Simulation summary

When 1T-TiSe2 [P-3m1] is calculated with PBE+D3(BJ), the volume is 21 Å³/atom. As measured, it has a volume of 21.80 Å³/atom (diffraction).
When Zr₂MgO₅ [No. 63] is calculated with DFT-PBEsol, the volume is 13 Å³/atom.